Computed values

B1 lead(II) selenide, Ge-for-Pb substitution (Ge_Pb), on 1 of 16 sublattice sites | r2SCAN | lattice constant a: 6.169 Å | mean distance from the doped site to its 6 nearest neighbours: 3.021 Å | change in volume per atom: -0.449 %
Y2TaSbO8 [P2] | r2SCAN (remark: doubtful: it includes the strain energy of another functional's geometry) | energy of formation: -3.14 eV per atom
W2MoS6 [Cm] | rVV10 | lattice constant a: 16.72 Å | lattice constant b: 3.217 Å | lattice constant c: 6.476 Å
PtNi4Al5 [P4/mmm], (110) surface, film thickness 8.2 Å | PBEsol | mean distance to the nearest neighbour: 2.444 Å | distance between the film's outermost nuclei: 6.441 Å | shortest distance between two atoms: 2.364 Å
Ge2Sb4SeTe7 [Cm], sheet, 1 layer | rev-vdW-DF2 | mean distance to the nearest neighbour: 2.935 Å | height between the outermost atoms: 11.21 Å | lattice constant a: 4.210 Å | lattice constant b: 7.289 Å
Al2S3 (aluminium sulphide) [R-3c], (10-10) surface, film thickness 3.5 Å | PBEsol | surface energy: 0.30 J/m²
ZnO (zinc(II) oxide) [P42/mnm] | PBEsol | energy of formation: -1.46 eV per atom [measured: ZnO (hexagonal, P63mc): formation enthalpy = -348 kJ/mol, or -1.8 eV/atom (293 K)]
Mo4S3Te4Se [Pm] | GLLB-SC | mean electron mass: 0.61 electron masses
YPtBi [F-43m], Cu substituting for Pt, 25% Cu | LDA | lattice constant a: 6.582 Å | mean distance from the doped site to its 8 nearest neighbours: 2.830 Å | change in volume per atom: -0.954 %
ordered Cd0.5Zn0.5Se [P3m1], (11-20) surface, film thickness 8.3 Å | PBEsol | ionization potential: 5.84 eV
Ca2N (dicalcium nitride), (11-20)-cut slab, around 9 angstroms thick, outermost calcium swapped out for magnesium | PBEsol | mean distance to the nearest neighbour: 2.147 Å | height between the outermost atoms: 6.458 Å | distance from a replaced site to the nearest atom of the rest of the film: 1.999 Å
Ni4AuCuSn2 [R-3m], neutral Au antisite on the Ni site (Au_Ni) (next to 1 Au, 3 Cu, 6 Ni and 4 Sn), vs. pure elements, 32 atoms/cell | PET-OMat-S (machine-learned potential) | defect formation energy: 0.67 eV
VF2 (vanadium(II) fluoride) [P42/mnm], (001) surface, film thickness 6.5 Å | PBEsol | net moment: 1.00 μB per atom
LaBiAl2O6 [I-42m] | HSE06@PBE | computed band gap: 3.85 eV
Al2B3As2P3 [Cm] | PET-MAD-S 1.6+D3(BJ) (machine-learned potential) | shear modulus (Hill average): 80.43 GPa | Young's modulus (Hill average): 193.0 GPa | highest zone-centre vibration of the computed cell: 708.0 cm⁻¹ | energy of mixing from Al2B3P5 and Al2B3As5 in the Cm structure: 21.99 meV/atom | Poisson's ratio (Hill average): 0.200 | Vickers hardness (empirical estimate): 12.14 GPa
TaMoS4 [P-6m2], Re-for-Mo substitution (Re_Mo), -1.2% biaxial strain in the (0001) plane, 1/4 doping | LDA (remark: doubtful: it includes the strain energy of another functional's geometry) | substitution energy: 1.28 eV
NaLiCr2O4 [P-1] | HSEsol | computed widest gap near the Fermi level: 4.442 eV | computed gap between filled and empty levels: 4.442 eV | largest spin moment on one atom: 2.455 μB
InGaSSe [R3m], 2D slab, layer count 3 | PBE+D3(BJ) | cleavage energy: 0.33 J/m²
TiNb2MoSi8 [C222], neutral Si vacancy (V_Si) (next to 1 Mo, 2 Nb, 9 Si and 2 Ti), vs. pure elements, 24 atoms/cell | AM05 (remark: doubtful: it includes the strain energy of another functional's geometry) | defect formation energy: 2.28 eV
ordered GeSe0.5Te0.5 [P21/m], 2D slab, 1-layer | HSE06@PBE | computed band gap: 0.88 eV
AgAl [P2/m], (100) surface, 13.5 Å film | PBE | mean distance to the nearest neighbour: 2.692 Å | distance between the film's outermost nuclei: 11.90 Å | shortest distance between two atoms: 2.619 Å
Mg5Cd2Se7 [Immm] | LDA (remark: doubtful: the gap is so narrow that the bands may be inverted) | hole mass (harmonic mean over directions): 0.842 m_e
manganese aluminum oxide spinel | PBE | largest spin moment on one atom: 3.865 μB [measured: ordered moment = 3.58 μB (spinel, for Mn, 4.2 K, tetrahedral site, inversion 0.042, not corrected for inversion, neutron diffraction)]
Hf3SSe5 [R3], 2D slab, 1-layer | HSE06@PBE | computed band gap: 1.53 eV
Li3Mo2AlO6 [C2/m], (100) surface, film thickness 4.5 Å | LDA | mean distance to the nearest neighbour: 1.880 Å | distance between the film's outermost nuclei: 3.033 Å | shortest distance between two atoms: 1.800 Å
brookite TiO2 [Pbca], (010) surface, 4.6 Å film | r2SCAN | surface energy: 0.90 J/m² [measured: TiO2 (brookite, Pbca): mean surface energy = 1 J/m² (calorimetry)]
moganite (silicon dioxide) | r2SCAN | computed band gap: 6.58 eV [measured: SiO2 (amorphous): band gap = 8.9 eV (approximate)]
ordered Ga0.5Al0.5 [Aem2] | PET-OMat-S (machine-learned potential) | energy of formation: 0.07 eV per atom
CuPt-ordered InSb0.5As0.5, (11-20) surface, film thickness 4.4 Å | LDA | computed band gap: 1.19 eV [measured: InSb0.5As0.5 (alloy, zinc blende, F-43m): band gap = 0.11 eV (film, 5 K, magneto-infrared transmission)]
WGeSi [Cmcm] | rSCAN (remark: doubtful) | density of states within about 0.2 eV of the Fermi level: 0.104 states/eV per atom
NbP2 (niobium diphosphide) [C2/m], (100) surface, film thickness 15.4 Å | PBEsol | mean distance to the nearest neighbour: 2.417 Å | distance between the film's outermost nuclei: 13.89 Å | shortest distance between two atoms: 2.193 Å
ZrTi2C3 [P-3m1] | r²SCAN+SOC | density of states within about 0.4 eV of the Fermi level: 0.138 states/eV per atom